DFT results

According to DFT (PBEsol), ordered Hf0.5Zr0.5O2 (#4) (biaxially strained by +1.2% in the (001) plane) has a lattice constant a of 5.095 angstrom, a cell parameter along the b axis of 5.116 angstrom, a c-axis length of 5.197 angstrom, a volumetric mass density of 8.182 g/cm³, a mean distance to the closest neighbouring atom of 2.076 angstrom and a shortest Hf–neighbor distance in the first coordination shell of 2.046 angstrom. At the DFT (PBEsol) level, Pt3PdSi2 (#38) (biaxially strained by -1% in the (010) plane) shows a lattice constant a of 7.096 angstrom, a cell parameter along the b axis of 11.31 angstrom, a c-axis length of 6.367 angstrom, a volumetric mass density of 14.58 g/cm³, a mean distance to the closest neighbouring atom of 2.427 angstrom and a shortest Pd–neighbor distance in the first coordination shell of 2.496 angstrom. According to DFT (r2SCAN), ordered Ge0.25Si0.75 (#11) has a lattice constant a of 6.697 angstrom, a cell parameter along the b axis of 3.868 angstrom, a c-axis length of 12.79 angstrom, a volumetric mass density of 3.146 g/cm³, a mean distance to the closest neighbouring atom of 2.366 angstrom and a β (conventional cell) of 90.01 deg. According to DFT (PBEsol), AlV (P-6m2) (-0.75% biaxial strain in the (0001) plane) has a lattice constant a of 2.710 angstrom, a c-axis length of 4.389 angstrom, a volumetric mass density of 4.635 g/cm³, a mean distance to the closest neighbouring atom of 2.695 angstrom, a shortest Al–neighbor distance in the first coordination shell of 2.695 angstrom and a distance from aluminum to the furthest atom in its first coordination sphere of 2.710 angstrom. At the DFT (PBE) level, LaInSb (#109) shows a lattice constant a of 4.347 angstrom, a c-axis length of 20.06 angstrom, a volumetric mass density of 6.579 g/cm³, a mean distance to the closest neighbouring atom of 3.064 angstrom, a shortest In–neighbor distance in the first coordination shell of 2.933 angstrom and a distance from indium to the furthest atom in its first coordination sphere of 3.046 angstrom. According to DFT (PBEsol), FePt2Ni (Pmmm) has a lattice constant a of 2.676 angstrom, a cell parameter along the b axis of 3.639 angstrom, a c-axis length of 5.384 angstrom, a volumetric mass density of 15.98 g/cm³, a mean distance to the closest neighbouring atom of 2.627 angstrom and a shortest Fe–neighbor distance in the first coordination shell of 2.635 angstrom. Measurements on FePt2Ni (ferronickelplatinum, P4/mmm) find a density of 15.39 g/cm³. At the DFT (PBE) level, NiFe (R-3m) (-0.8% biaxial strain in the (0001) plane) shows a lattice constant a of 2.496 angstrom, a c-axis length of 12.45 angstrom, a volumetric mass density of 8.500 g/cm³, a mean distance to the closest neighbouring atom of 2.496 angstrom, a shortest Fe–neighbor distance in the first coordination shell of 2.496 angstrom and a distance from iron to the furthest atom in its first coordination sphere of 2.526 angstrom. In the lab, unstrained NiFe (tetrataenite, P4/mmm) shows a density of 8.275 g/cm³ (calculated from cell). At the r2SCAN+D3(BJ) level, ordered AlTe0.25Se0.375S0.375 (#8) (biaxially strained by -1.5% in the (100) plane) shows a lattice constant a of 16.81 angstrom, a cell parameter along the b axis of 3.707 angstrom, a c-axis length of 12.78 angstrom, a volumetric mass density of 3.369 g/cm³, a mean distance to the closest neighbouring atom of 2.408 angstrom and a shortest Al–neighbor distance in the first coordination shell of 2.330 angstrom. According to DFT (PBE), CuRu2P2I2 (F-43m) (+0.5% uniaxial strain along [111]) has a lattice constant a of 10.63 angstrom, a volumetric mass density of 6.423 g/cm³, a mean distance to the closest neighbouring atom of 2.373 angstrom, a shortest P–neighbor distance in the first coordination shell of 2.312 angstrom and a distance from phosphorus to the furthest atom in its first coordination sphere of 2.438 angstrom. At the DFT (PBEsol) level, BeS2 (#66) (biaxially strained by +3% in the (001) plane) shows a lattice constant a of 5.550 angstrom, a cell parameter along the b axis of 7.711 angstrom, a c-axis length of 5.992 angstrom, a volumetric mass density of 1.895 g/cm³, a mean distance to the closest neighbouring atom of 2.104 angstrom and a shortest S–neighbor distance in the first coordination shell of 2.104 angstrom. According to DFT (PBE), NbWSi4 (#12) (uniaxially strained by +0.75% along [010]) has a lattice constant a of 8.659 angstrom, a cell parameter along the b axis of 3.279 angstrom, a c-axis length of 6.497 angstrom, a volumetric mass density of 7.551 g/cm³, a mean distance to the closest neighbouring atom of 2.655 angstrom and a shortest W–neighbor distance in the first coordination shell of 2.651 angstrom. At the DFT (PBEsol) level, Ga6SbBi5 (Cm) (-1.5% uniaxial strain along [010]) shows a lattice constant a of 14.77 angstrom, a cell parameter along the b axis of 4.389 angstrom, a c-axis length of 12.66 angstrom, a volumetric mass density of 7.098 g/cm³, a mean distance to the closest neighbouring atom of 2.703 angstrom and a shortest Bi–neighbor distance in the first coordination shell of 2.719 angstrom. According to PBE+D3(BJ), BiSbTe3 (#11) has a lattice constant a of 7.498 angstrom, a cell parameter along the b axis of 4.328 angstrom, a c-axis length of 10.34 angstrom, a volumetric mass density of 7.279 g/cm³ and a mean distance to the closest neighbouring atom of 3.034 angstrom. At the DFT (PBE) level, ordered Hf0.25Ti0.75 (#123) shows a lattice constant a of 2.998 angstrom, a c-axis length of 8.316 angstrom, a volumetric mass density of 7.155 g/cm³, a mean distance to the closest neighbouring atom of 2.924 angstrom, a shortest Ti–neighbor distance in the first coordination shell of 2.899 angstrom and a distance from titanium to the furthest atom in its first coordination sphere of 3.042 angstrom. At the DFT (r2SCAN) level, WGeSi (#107) (at p = 6 GPa) shows a lattice constant a of 3.237 angstrom, a c-axis length of 7.929 angstrom, a volumetric mass density of 11.38 g/cm³, a mean distance to the closest neighbouring atom of 2.605 angstrom, a shortest Ge–neighbor distance in the first coordination shell of 2.600 angstrom and a distance from germanium to the furthest atom in its first coordination sphere of 2.665 angstrom. At the PBE+D3(BJ) level, α-SnO (biaxially strained by -1.6% in the (001) plane) shows a lattice constant a of 3.776 angstrom, a c-axis length of 4.796 angstrom, a volumetric mass density of 6.542 g/cm³, a mean distance to the closest neighbouring atom of 2.228 angstrom, a shortest Sn–neighbor distance in the first coordination shell of 2.228 angstrom and a distance from tin to the furthest atom in its first coordination sphere of 2.228 angstrom. In the lab, unstrained SnO (romarchite, P4/nmm) shows a = 3.79, c = 4.83 Å. In the lab, unstrained SnO (tetragonal, P4/nmm) shows a density of 6.446 g/cm³ (273 K). At the DFT (PBE) level, a 2D slab of NbWReS6 shows a lattice constant a of 3.207 angstrom, a cell parameter along the b axis of 16.65 angstrom, a mean distance to the closest neighbouring atom of 2.412 angstrom, a z_max − z_min of the atomic positions of 3.210 angstrom, a shortest Nb–neighbor distance in the first coordination shell of 2.458 angstrom and a distance from niobium to the furthest atom in its first coordination sphere of 2.463 angstrom. According to DFT (PBEsol), SnSi7C5Ge3 (#6) (biaxially strained by +0.75% in the (010) plane) has a lattice constant a of 6.177 angstrom, a cell parameter along the b axis of 3.159 angstrom, a c-axis length of 11.54 angstrom, a volumetric mass density of 4.465 g/cm³, a mean distance to the closest neighbouring atom of 2.018 angstrom and a shortest Ge–neighbor distance in the first coordination shell of 2.281 angstrom. According to DFT (PBE), ordered Hf0.5Ti0.5N (#123) has a lattice constant a of 3.128 angstrom, a c-axis length of 13.23 angstrom, a volumetric mass density of 9.792 g/cm³ and a mean distance to the closest neighbouring atom of 2.132 angstrom. According to DFT (PBEsol), Pd3Ni5 (#6) (biaxially strained by -1.2% in the (001) plane) has a lattice constant a of 4.427 angstrom, a cell parameter along the b axis of 2.583 angstrom, a c-axis length of 8.427 angstrom, a volumetric mass density of 10.56 g/cm³, a mean distance to the closest neighbouring atom of 2.478 angstrom and a shortest Pd–neighbor distance in the first coordination shell of 2.544 angstrom. At the DFT (LDA) level, Mg2AuAg (#225) shows a lattice constant a of 6.444 angstrom, a volumetric mass density of 8.774 g/cm³ and a mean distance to the closest neighbouring atom of 2.790 angstrom. According to PBE+U, CuCoNiF6 (P42nm) has a lattice constant a of 4.679 angstrom and a c-axis length of 9.629 angstrom. At the DFT (PBEsol) level, YBa2Cu3O7 (Pmmm) (-4.5% biaxial strain in the (010) plane) shows a lattice constant a of 3.617 angstrom, a cell parameter along the b axis of 4.024 angstrom, a c-axis length of 10.98 angstrom, a volumetric mass density of 6.920 g/cm³, a mean distance to the closest neighbouring atom of 2.041 angstrom and a shortest Y–neighbor distance in the first coordination shell of 2.298 angstrom. Experimentally, YBa2Cu3O7 (Pmmm) has a = 3.816, b = 3.882, c = 11.655 Å (diffraction, on the paper's own axes). Experimentally, unstrained YBa2Cu3O7 (Pmmm) has a density of 6.3 g/cm³ (oxygen content 7-x). At the DFT (PBE) level, ordered Sn0.2Ge0.8Te (#139) (at p = 4 GPa) shows a lattice constant a of 4.215 angstrom, a c-axis length of 29.74 angstrom, a volumetric mass density of 6.584 g/cm³, a mean distance to the closest neighbouring atom of 2.926 angstrom, a shortest Te–neighbor distance in the first coordination shell of 2.900 angstrom and a distance from tellurium to the furthest atom in its first coordination sphere of 3.074 angstrom.